Computed values

Calculations on a B substitutional on C (site 2 of 2) in Rb2PtC4N4 [C2/c] (sublattice concentration 1/16) with mBEEF yield a total spin moment per cell of 1 Bohr magnetons and a maximum site-projected spin moment of 0.517 Bohr magnetons. Calculations on the (110) facet of Pd2ZnIn [Fm-3m] (film thickness 8.9 Å) with DFT-PBEsol yield a density of states within about 0.2 eV of the Fermi energy of 0.429 states/eV per atom. Calculations on B8C4Se3S [C2] with DFT-HSE06 yield a theoretical density of 4.426 g/cc, a mean nearest-neighbour (NN) spacing of 1.750 Å, a unit-cell edge length a of 6.020 Å, a unit cell dimension b of 8.354 Å, a unit-cell edge length c of 6.020 Å and a conventional-cell β of 90.01 deg. Calculations on Y2Ga6As3N5 [Amm2] with DFT-r2SCAN yield a V/N of 16 Å3/atom. With DFT-PBEsol, we obtain for Hf3TaRh2 [P4/mmm] a density of states within about 0.2 eV of the Fermi energy of 0.653 states/eV per atom. Calculations on the (110) facet of Sc8C2O [C2/m] (film thickness 11.2 Å) with DFT-PBEsol yield a density of states within about 0.2 eV of the Fermi energy of 1.208 states/eV per atom. Calculations on Ti5S4 [I4/m] with PBEsol+DMFT yield a largest long-lived d-shell local moment in the paramagnetic state of 0.214 Bohr magnetons, a maximum equal-time d-shell moment of 1.623 Bohr magnetons and an effective mass enhancement of 1.245. Calculations on TaNO [I41md] with HSEsol+SOC yield a calculated minimum direct band gap of 2.957 eV. In the lab, TaNO (C2/m) shows a smallest direct gap of 2.59 eV (powder, optical). With DFT-r2SCAN, we obtain for delta-Pd2Al3 [P-3m1] a heat of formation of -0.8 eV per atom. Calculations on ZrTaNb2 [P4/mmm] with PET-MAD-S 1.6 (machine-learned potential) yield a second-order elastic constant C44 of 34.64 GPa and a Poisson's ratio νH in the Hill approximation of 0.368. With DFT-PBEsol, we obtain for Zr3Pt4Si4 [Immm] a heat of formation of -1.1 eV per atom. Calculations on Ti4NbGa3 [I4/mcm] with r2SCAN+D3(BJ)-ATM yield a density of states within about 0.4 eV of the Fermi energy of 0.734 states/eV per atom, a near-EF spin polarization of -5.82 % and a maximum site-projected spin moment of 0.594 Bohr magnetons.